First-principles data

When ScAlCO (R-3m) is measured, the volume is 11.55 Å³/atom (293 K, diffraction). With r2SCAN, we obtain for rhombohedral ScAlCO (R-3m) a V/N of 11.6 Å³/atom.